Calculated properties

DFT-r2SCAN predicts that L12 TiPt3 (Pm-3m) has a lowest ω$_{opt}$(Γ) (< 0 if imaginary) of 102.2 1/cm.
MS2 predicts that L10 PtZn ((001) biaxial strain, ε$_∥$ = +2%, ε$_⊥$ = 0) has a DOS near E$_F$ (about ±0.2 eV) of 0.229 states/eV per atom and an average band velocity magnitude at E$_F$ of 10.54 10⁵ m/s.
DFT-PBEsol predicts that InAlPBi (R3m, rhombohedral) has a DOS near E$_F$ (about ±0.2 eV) of 0.232 states/eV per atom and an average band velocity magnitude at E$_F$ of 4.215 10⁵ m/s.
DFT-PBEsol gives Fe$_6$Co$_5$Pd (Pmmm, orthorhombic) a net spin moment of 2.14 μB/atom.
DFT-PBE predicts that SnTeO$_4$ (Cmmm, orthorhombic) has a lowest ω$_{opt}$(Γ) (< 0 if imaginary) of -83.65 1/cm, an ε$_∞$ (isotropic average) of 7.113 and a mean long-wavelength refractive index of 2.667.
DFT-PBE gives zinc-blende AlAs (F-43m, cubic) (-3% isotropic strain within the (001) plane) (remark: without LO-TO splitting) a top zone-centre optical mode of 362 1/cm. When unstrained AlAs (zinc blende, F-43m) is measured, the highest zone-centre phonon is 363 cm⁻¹ (Raman).
DFT-PBEsol gives MnRh2O4 (Fd-3m) (+2.4% biaxial strain in the (001) plane) a crystal density of 6.816 g/cm3, a ⟨d$_{NN}$⟩ of 2.039 Å, a d$_{min}$(Rh–first shell) of 2.042 Å, a distance from Rh to its farthest first-shell neighbor of 2.058 Å and a (001) out-of-plane strain of -3.104 %.
rVV10 predicts that Pb$_3$SeO$_6$ (Cmcm, orthorhombic) has a CBM effective mass of 0.65 m_e.
DFT-PBE predicts that Cu$_3$Ag$_3$Sn$_2$ (P4mm, tetragonal) (-4.5% isotropic strain within the (001) plane) (remark: doubtful) has an E$_{strained}$ − E$_{unstrained}$ of 14.92 meV atom⁻¹.
DFT-r2SCAN predicts that a sheet of HfSSe (remark: doubtful) has a VBM depth below vacuum of 6.05 eV.
rev-vdW-DF2 predicts that AlB5As6 (Pm) (+3% biaxial strain in the (100) plane) has a lattice parameter a of 6.045 Å, a unit-cell parameter b of 3.596 Å, a c-axis length of 8.893 Å, a crystal density of 4.558 g/cm3, a ⟨d$_{NN}$⟩ of 2.142 Å and a d$_{min}$(As–first shell) of 2.067 Å.
PET-OMat-S (machine-learned potential) gives PdNi$_3$Ge$_2$Si$_2$ (Pm, monoclinic) a Voigt–Reuss–Hill shear modulus of 51.50 GPa and a VRH Young's modulus of 137.6 GPa.
rev-vdW-DF2 predicts that LuGa$_2$AlS$_6$ (R3, rhombohedral) (+4.5% isotropic strain within the (0001) plane) has a directionally averaged hole effective mass (harmonic mean) of 0.530 m_e.
AM05 gives Mo3C2 (P63/mmc) a DOS near E$_F$ (about ±0.2 eV) of 0.599 states/eV per atom.
DFT-PBE predicts that CoNiO$_2$ (R-3m, rhombohedral) (-3.6% isotropic strain within the (0001) plane) has a net spin moment of 0.25 μB/atom.
rev-vdW-DF2 gives CdZnO$_2$ (P4/mmm, tetragonal) a ΔE$_f$ of -1.08 eV/atom.